DFT results

Crystal & Space group & Case & Method & Remark & Theoretical minimum direct energy gap [eV] & expt. \\
\hline
SrAlSiH & - & (11-20)-oriented slab, approximately 8 Å thick, with Br on the outermost H sites & HISS & - & 1.535 & - \\
Pb2SnSSe2 & Imm2 & (100) surface, 8.5 Å film & HSEsol & - & 1.541 & - \\
Rb2ZrCl4Br2(010) surface & C2/m & 3.6 Å thick film & HSEsol & - & 4.585 & bulk Rb2ZrCl4Br2 (alloy, Fm-3m): optical gap = 3.78 eV (optical band gap) \\
TlAsTe2(11-20) surface & R3m & 8.3 Å thick film & HSE03 & - & 1.307 & - \\
Sn3Se4(110) surface & C2/m & 7.6 Å thick film & HSE06 & - & 1.121 & - \\
YNbN2(11-20) surface & P6_3/mmc & 7.9 Å thick film & HISS & doubtful & 0.270 & - \\
LiN3(11-20) surface & R-3m & 9.7 Å thick film & sX-LDA & - & 4.363 & - \\
MgSnO2 & Pmm2 & nanosheet, 2-layer & HISS & - & 2.486 & - \\
Ga3NP2(010) surface & Imm2 & 5.5 Å thick film & GW (G0W0 from r2SCAN) & - & 2.105 & - \\
ScCuSe2 & P3m1 & - & HSE06 & - & 2.308 & - \\
BeHgZn3Te5 & Imm2 & (100) surface, 8.5 Å film & PBEsol & - & 1.240 & - \\
HgZn2S3(010) surface & Fdd2 & 11.7 Å thick film & r²SCAN & - & 1.878 & - \\